First-principles data

| Formula | Space group | Functional | Remark | Formation energy [eV atom⁻¹] | lab value |
|---|---|---|---|---|---|
| YNiSb | F-43m | DFT (LDA) | - | -1.0 | - |
| Sm10FeCd3 | P63/mmc | DFT-PBE | - | -0.1 | - |
| Be7HgTe8 | Pm | r²SCAN+D4 | doubtful: it includes the strain energy of another functional's geometry | -0.4 | - |
| Cr6LiNa2O13 | C2/m | PBE+U | - | -2.0 | - |
| Al5GaSb6 | P31m | DFT-r2SCAN | doubtful: it includes the strain energy of another functional's geometry | -0.2 | - |
| Hf2Sn2PtS10 | P3m1 | DFT (LDA) | - | -1.0 | - |
| S7Se3Ti5 | P3m1 | SevenNet-l3i5 (machine-learned potential) | doubtful: it includes the strain energy of another functional's geometry | -1.2 | - |
| GaHO2 | P2_13 | DFT-r2SCAN | doubtful: it includes the strain energy of another functional's geometry | -1.6 | GaHO2 (Pnma): formation enthalpy = -705.1 kJ/mol (powder, from solubility measurements and heat-capacity entropy) |